DFT results

DFT-LDA predicts that monoclinic CdHg2Zn5Se8 [#6] (remark: doubtful: the gap is so narrow that the bands may be inverted) has a hole effective mass (harmonic mean over directions) of 0.094 m0.
DFT (PBE) predicts that forsterite (Mg2SiO4) [Pnma] (at 5 GPa) has a hole effective mass (harmonic mean over directions) of 2.130 m0.
r2SCAN meta-GGA predicts that Hf2Zr2C3N [R3m] (remark: doubtful: it includes the strain energy of another functional's geometry) has an enthalpy of formation of -1.39 eV/atom.
vdW-DF-C09 predicts that orthorhombic La2FeNiGa4 [#38] ((001) plane strained biaxially by +3.6%, remaining dimensions unchanged) has a calculated energy gap of 0.00 eV.
rVV10 predicts that trigonal Sn2Ge3C3 [#156] (remark: doubtful: it includes the strain energy of another functional's geometry) has an enthalpy of formation of 0.69 eV/atom.
MS2 predicts that orthorhombic TiVW2N2 [#21] (remark: doubtful: it includes the strain energy of another functional's geometry) has an enthalpy of formation of -0.66 eV/atom.
DFT (PBE) gives MgGeN2 [P3m1] an enthalpy of formation of -0.34 eV/atom.
SevenNet-0 (machine-learned potential) gives rhombohedral H2TaNbO6 [#146] (remark: doubtful: it includes the strain energy of another functional's geometry) an enthalpy of formation of -1.71 eV/atom.
GFN1-xTB (tight binding) predicts that a 2D sheet of WS2 (isotropic in-plane strain of +3%) (remark: without LO-TO splitting) has a highest-frequency Γ mode without LO–TO splitting of 429 1/cm.
DFT (PBEsol) predicts that SrHfO3 [R3m] (remark: without LO-TO splitting) has a highest-frequency Γ mode without LO–TO splitting of 597 1/cm.
GLLB-SC predicts that trigonal Cs3Sb2Cl9 [#150] has a me* of 1.16 m0.
B3LYP predicts that tetragonal BaSnTi2O6 [#99] has a calculated energy gap of 2.74 eV.
optB86b-vdW predicts that a 2D sheet of Sn3PbO4 (remark: doubtful) has an ionisation energy of 5.58 eV.
GLLB-SC gives Mg2ZnO3 [I4/mmm] a calculated energy gap of 4.52 eV.
AM05 predicts that trigonal AuCu9Ga2 [#156] ((0001) plane strained biaxially by +1.6%, remaining dimensions unchanged) has a calculated energy gap of 0.00 eV.
PET-OMat-S (machine-learned potential) predicts that Hf2Ti2NbN5 [R3m] has a volume of 10.7 A^3/atom.
DFT-LDA gives tetragonal PbSn2O3 [#129] (under uniaxial strain of -0.75% in the [001] direction) a strain-induced change in total energy of 0.105 meV per atom and a stress along the uniaxial loading direction (positive for tension) of -0.262 GPa.
GFN1-xTB (tight binding) predicts that rhombohedral In3Ga4P7 [#160] has a softest optical mode frequency at q = 0 (negative if unstable) of 31.06 1/cm.
r2SCAN meta-GGA predicts that trigonal CdHgSSe [#156] (remark: without LO-TO splitting) has a highest-frequency Γ mode without LO–TO splitting of 255 1/cm.
CHGNet 0.3.0 (machine-learned potential) predicts that tetragonal CrAsO4 [#82] has a softest optical mode frequency at q = 0 (negative if unstable) of 127.1 1/cm.
revPBE gives trigonal Pb3HfZrTiO9 [#156] ((0001) in-plane biaxial strain of +1%) a calculated energy gap of 2.77 eV.
rev-vdW-DF2 gives Sn2SSeTe2 [P3m1] an enthalpy of formation of -0.16 eV/atom.
r²SCAN+rVV10 gives tetragonal CdCuPb2O4 [#107] a density of states N(E) averaged over approximately EF ± 0.4 eV of 0.185 states/eV per atom.
vdW-DF gives monoclinic WRe3S3Se5 [#6] a volume of 21.6 A^3/atom.
DFT (PBEsol) predicts that zinc-blende AlP [F-43m] (remark: without LO-TO splitting) has a highest-frequency Γ mode without LO–TO splitting of 435 1/cm. When it is measured, the zone-centre TO phonon is 54.6 meV (300 K).
DFT-LDA gives NaInCl4 [P3m1] a calculated energy gap of 0.35 eV.
MACE-MPA-0 (machine-learned potential) predicts that Hg3SeTe2 [P-3m1] (remark: without LO-TO splitting) has a highest-frequency Γ mode without LO–TO splitting of 96 1/cm.
PET-OMAD-S (machine-learned potential) predicts that α-quartz SiO2 [P3121] has a volume of 12.9 A^3/atom. In experiments on it, the volume is 12.56 Å³/atom (diffraction).
DFT-LDA gives ZrSiC2 [P3m1] (-0.8% biaxial strain in the (0001) plane) a me* of 0.68 m0.
WC predicts that β′-ZnAg [#221] has a bulk modulus K of 126 GPa.
GFN1-xTB (tight binding) predicts that hexagonal SiC [#194] has a softest optical mode frequency at q = 0 (negative if unstable) of 43.34 1/cm.
revPBE predicts that rock-salt ScN (remark: doubtful: so small a gap may close between the k-points) has a calculated energy gap of 0.03 eV. When it is measured, the band gap is 1.2 eV (rock salt, ARPES).